Crystal  Symmetry  Case  Functional  Remark  Result  experimental value
MgCdAlGa3Se8  R3m  -  MACE-MPA-0 (machine-learned potential)  -  Voigt–Reuss–Hill shear modulus 19.84 GPa; Young's modulus (Voigt–Reuss–Hill average) 53.63 GPa; elastic stiffness constant C11 99.77 GPa; elastic stiffness constant C12 46.37 GPa; elastic stiffness constant C13 36.13 GPa; elastic stiffness constant C33 105.9 GPa  -
SnCd2F6  Cmcm  -  PET-MAD-S 1.6 (machine-learned potential)  -  Voigt–Reuss–Hill shear modulus 27.36 GPa; Young's modulus (Voigt–Reuss–Hill average) 75.09 GPa; frequency of the highest optical mode at Γ in the computed cell 369.1 cm⁻¹; relative energy vs. I4/mmm ordering -1.497 meV/atom; VRH Poisson's ratio 0.372; aggregate compressional wave velocity VP 4.720 km s⁻¹  -
SiC₃  No. 115  -  PBE  -  Voigt–Reuss–Hill shear modulus 260.1 GPa; Young's modulus (Voigt–Reuss–Hill average) 593.5 GPa; elastic stiffness constant C11 630.0 GPa; elastic stiffness constant C12 21.68 GPa; elastic stiffness constant C13 132.2 GPa  -
MnFeGa₂F₁₀  No. 12  -  MACE-MPA-0 (machine-learned potential)  -  Voigt–Reuss–Hill shear modulus 38.76 GPa; Young's modulus (Voigt–Reuss–Hill average) 101.0 GPa  -
rock-salt ZnO  Fm-3m  -  LDA  -  Voigt–Reuss–Hill shear modulus 75.34 GPa; Young's modulus (Voigt–Reuss–Hill average) 201.6 GPa; elastic stiffness constant C12 168.0 GPa; elastic stiffness constant C44 88.42 GPa; vt (polycrystal) 3.243 km s⁻¹  ZnO (P63mc): shear modulus 45.6 GPa (polycrystal, 298 K), Young's modulus 124 GPa (298 K), transverse speed of sound 2945 m/s (single crystal, thickness shear mode)
In₂GaSb₂As  No. 156  -  PET-OMat-S (machine-learned potential)  -  Voigt–Reuss–Hill shear modulus 19.93 GPa; Young's modulus (Voigt–Reuss–Hill average) 51.28 GPa; elastic stiffness constant C11 65.30 GPa; elastic stiffness constant C12 29.29 GPa; elastic stiffness constant C13 21.71 GPa; elastic stiffness constant C33 85.08 GPa  -
ordered GaP₀.₂₅As₀.₇₅  No. 38  lattice parameters set to In₄PAs₃ values  PBEsol  -  Voigt–Reuss–Hill shear modulus 30.62 GPa; Young's modulus (Voigt–Reuss–Hill average) 61.08 GPa; VRH Poisson's ratio -0.003; aggregate compressional wave velocity VP 3.889 km s⁻¹; vt (polycrystal) 2.754 km s⁻¹; ΘD (elastic) 294.5 K  -
ZrCd₃  No. 221  -  PET-MAD-S 1.6 (machine-learned potential)  -  Voigt–Reuss–Hill shear modulus 21.40 GPa; Young's modulus (Voigt–Reuss–Hill average) 58.39 GPa; elastic stiffness constant C11 78.90 GPa; elastic stiffness constant C12 67.86 GPa; elastic stiffness constant C44 48.05 GPa; VRH Poisson's ratio 0.364  -
Ta₂Cu  No. 123  -  SevenNet-l3i5 (machine-learned potential)  doubtful: it relaxed to a cell whose proportions differ from the given one's by over 8%  Voigt–Reuss–Hill shear modulus 37.12 GPa; Young's modulus (Voigt–Reuss–Hill average) 104.3 GPa; elastic stiffness constant C11 239.4 GPa; elastic stiffness constant C12 135.3 GPa; elastic stiffness constant C13 166.1 GPa; elastic stiffness constant C33 222.3 GPa  -
IrRhCu6  P-6m2  -  PET-OMat-S (machine-learned potential)  -  Voigt–Reuss–Hill shear modulus 48.08 GPa; Young's modulus (Voigt–Reuss–Hill average) 131.8 GPa; elastic stiffness constant C11 240.3 GPa; elastic stiffness constant C12 160.5 GPa; elastic stiffness constant C13 113.9 GPa; elastic stiffness constant C33 275.0 GPa  -
Sr₂HgH₆  No. 139  -  PET-OMAD-S (machine-learned potential)  -  Voigt–Reuss–Hill shear modulus 19.88 GPa; Young's modulus (Voigt–Reuss–Hill average) 50.97 GPa; elastic stiffness constant C11 74.74 GPa; elastic stiffness constant C12 9.56 GPa; elastic stiffness constant C13 30.53 GPa; elastic stiffness constant C33 59.83 GPa  -
ordered CuCd₀.₅Zn₀.₅O₂  No. 8  -  PET-OMat-S (machine-learned potential)  -  Voigt–Reuss–Hill shear modulus 20.70 GPa; Young's modulus (Voigt–Reuss–Hill average) 58.38 GPa; VRH Poisson's ratio 0.410; aggregate compressional wave velocity VP 4.815 km s⁻¹; vt (polycrystal) 1.880 km s⁻¹; ΘD (elastic) 269.3 K  -
TaWO₅  No. 38  -  PET-OMat-S (machine-learned potential)  -  Voigt–Reuss–Hill shear modulus 74.28 GPa; Young's modulus (Voigt–Reuss–Hill average) 198.3 GPa  -
BaMgGe  F-43m  -  SevenNet-l3i5 (machine-learned potential)  -  Voigt–Reuss–Hill shear modulus 11.95 GPa; Young's modulus (Voigt–Reuss–Hill average) 32.56 GPa; elastic stiffness constant C11 71.31 GPa; elastic stiffness constant C12 23.47 GPa; elastic stiffness constant C44 7.21 GPa; VRH Poisson's ratio 0.362  -
InAl2BSb4  P3m1  -  PET-OMAD-S (machine-learned potential)  -  Voigt–Reuss–Hill shear modulus 21.90 GPa; Young's modulus (Voigt–Reuss–Hill average) 57.84 GPa; elastic stiffness constant C11 83.09 GPa; elastic stiffness constant C12 36.51 GPa; elastic stiffness constant C13 31.82 GPa; elastic stiffness constant C33 122.6 GPa  -
FeCo₂Pd  No. 187  -  EAM (force field)  -  Voigt–Reuss–Hill shear modulus 50.05 GPa; Young's modulus (Voigt–Reuss–Hill average) 136.0 GPa; elastic stiffness constant C11 231.8 GPa; elastic stiffness constant C12 150.0 GPa; elastic stiffness constant C13 103.9 GPa; elastic stiffness constant C33 260.9 GPa  -
Mg2CdCaS4  Cm  -  PET-MAD-S 1.6 (machine-learned potential)  -  Voigt–Reuss–Hill shear modulus 13.75 GPa; Young's modulus (Voigt–Reuss–Hill average) 37.97 GPa; VRH Poisson's ratio 0.381; aggregate compressional wave velocity VP 5.145 km s⁻¹; vt (polycrystal) 2.257 km s⁻¹; ΘD (elastic) 258.3 K  -
ordered Sn₁.₅Ge₀.₅C  No. 156  -  PET-OMAD-S (machine-learned potential)  -  Voigt–Reuss–Hill shear modulus 37.95 GPa; Young's modulus (Voigt–Reuss–Hill average) 99.69 GPa; elastic stiffness constant C11 134.9 GPa; elastic stiffness constant C12 59.33 GPa; elastic stiffness constant C13 63.21 GPa; elastic stiffness constant C33 165.5 GPa  -
La₂YLuO₆  No. 156  -  SevenNet-l3i5 (machine-learned potential)  -  Voigt–Reuss–Hill shear modulus 23.98 GPa; Young's modulus (Voigt–Reuss–Hill average) 67.64 GPa; elastic stiffness constant C11 198.3 GPa; elastic stiffness constant C12 136.8 GPa; elastic stiffness constant C13 89.41 GPa; elastic stiffness constant C33 145.3 GPa  -
gold (Au)  No. 225  -  SevenNet-0 (machine-learned potential)  -  Voigt–Reuss–Hill shear modulus 7.97 GPa; Young's modulus (Voigt–Reuss–Hill average) 23.44 GPa; elastic stiffness constant C11 143.6 GPa; elastic stiffness constant C12 130.3 GPa; elastic stiffness constant C44 9.00 GPa; VRH Poisson's ratio 0.471  shear modulus 27.6 GPa (fcc, 293 K), Young's modulus 80 GPa (fcc, 293 K), C11 186 GPa (fcc), C12 163.8 GPa (fcc, single crystal, 298 K), C44 42 GPa (fcc, 298 K), Poisson's ratio 0.42
In2AlNP2  P3m1  -  PBEsol  -  Voigt–Reuss–Hill shear modulus 36.45 GPa; Young's modulus (Voigt–Reuss–Hill average) 95.84 GPa; elastic stiffness constant C11 138.9 GPa; elastic stiffness constant C12 61.17 GPa; elastic stiffness constant C13 52.04 GPa; elastic stiffness constant C33 169.0 GPa  -
Ga4SbAs3  P-43m  -  GFN1-xTB (tight binding)  -  Voigt–Reuss–Hill shear modulus 21.73 GPa; Young's modulus (Voigt–Reuss–Hill average) 57.83 GPa; elastic stiffness constant C11 79.48 GPa; elastic stiffness constant C12 45.66 GPa; elastic stiffness constant C44 25.70 GPa; VRH Poisson's ratio 0.331  -
Mg₂SiCO₆  No. 155  -  SevenNet-l3i5+D3(BJ) (machine-learned potential)  -  Voigt–Reuss–Hill shear modulus 48.48 GPa; Young's modulus (Voigt–Reuss–Hill average) 118.7 GPa; elastic stiffness constant C11 175.2 GPa; elastic stiffness constant C12 42.27 GPa; elastic stiffness constant C13 24.38 GPa; elastic stiffness constant C33 126.0 GPa  -
Li₃Zn  No. 225  -  MACE-MPA-0 (machine-learned potential)  -  Voigt–Reuss–Hill shear modulus 7.87 GPa; Young's modulus (Voigt–Reuss–Hill average) 20.72 GPa; elastic stiffness constant C11 20.18 GPa; elastic stiffness constant C12 18.15 GPa; elastic stiffness constant C44 21.60 GPa; VRH Poisson's ratio 0.317  -